Calculations on tetragonal TaNb2P3 [I4/mmm] (at 8 GPa) with CHGNet 0.3.0 (machine-learned potential) yield a cell volume per atom of 15 Å3/atom. Calculations on rhombohedral Li8PbO6 [R-3] with PBE yield a cell volume per atom of 10 Å3/atom. In experiments on it, the volume is 9.24 Å³/atom (diffraction). Calculations on orthorhombic Sn3Si7 [Imm2] with SevenNet-0 (machine-learned potential) yield a cell volume per atom of 24 Å3/atom. Calculations on orthorhombic Cd2Zn2TeSe3 [Fmm2] with PBE yield a cell volume per atom of 28 Å3/atom. With PBEsol, we obtain for tetragonal In2GaAlN4 [P-4m2] a cell volume per atom of 13 Å3/atom. With PBE, we obtain for tetragonal Sr2PtSO6 [I4/m] a cell volume per atom of 12 Å3/atom. Calculations on trigonal ScGe2SbTe5 [P3m1] (under biaxial strain of -1.5% in the (0001) plane) with rev-vdW-DF2 yield a cell volume per atom of 29 Å3/atom. With PET-OMat-S (machine-learned potential), we obtain for MnCo7 [P4/mmm] (+1.5% uniaxial strain along [100]) a cell volume per atom of 11 Å3/atom. Calculations on cubic SrMg [Pm-3m] with r2SCAN+D3(BJ) yield a cell volume per atom of 36 Å3/atom. Calculations on Gd6Hf3W4Fe [P63/mmc] with PBE+U yield a cell volume per atom of 23 Å3/atom. With SevenNet-0 (machine-learned potential), we obtain for hexagonal Ti3CrMo2N6 [P-6] (under biaxial strain of +0.75% in the (0001) plane) a cell volume per atom of 11 Å3/atom. Calculations on tetragonal Li2SrNb2S7 [I4/mmm] with MACE-MPA-0 (machine-learned potential) yield a cell volume per atom of 20 Å3/atom. With r²SCAN, we obtain for zinc-blende ZnTe a cell volume per atom of 29 Å3/atom. In experiments on it, the volume is 28.08 Å³/atom (diffraction). With r²SCAN, we obtain for TiVN2 [Pmm2] (+1% biaxial strain in the (010) plane) a cell volume per atom of 9 Å3/atom. With WC, we obtain for trigonal CdZnO2 [P3m1] a cell volume per atom of 14 Å3/atom. Calculations on monoclinic ScTaO4 [Pc] (under biaxial strain of +1% in the (010) plane) with PBEsol yield a cell volume per atom of 11 Å3/atom. Calculations on monoclinic Ta3NbTi2C6 [Pm] (under biaxial strain of +0.75% in the (001) plane) with PBE yield a cell volume per atom of 11 Å3/atom. With PBEsol, we obtain for tetragonal LaYGa2O6 [P4/mmm] a cell volume per atom of 11 Å3/atom. With r2SCAN+D3(BJ), we obtain for trigonal Se [P3_221] (under biaxial strain of -1% in the (0001) plane) a cell volume per atom of 26 Å3/atom. When unstrained Se (P3121) is measured, the volume is 27.26 Å³/atom (diffraction). Calculations on tetragonal Pb2ZrTiO6 [P4/mmm] with PBE yield a cell volume per atom of 14 Å3/atom. With PBE, we obtain for tetragonal GeGa2Te4 [I-4m2] a cell volume per atom of 28 Å3/atom. With PBEsol, we obtain for orthorhombic MnFe2Pt4Ni5 [Pmmm] a cell volume per atom of 12 Å3/atom. With r²SCAN, we obtain for Ga2BiAlO6 [Cm] a cell volume per atom of 12 Å3/atom. With LDA, we obtain for rhombohedral CdHgS2 [R-3m] a cell volume per atom of 19 Å3/atom.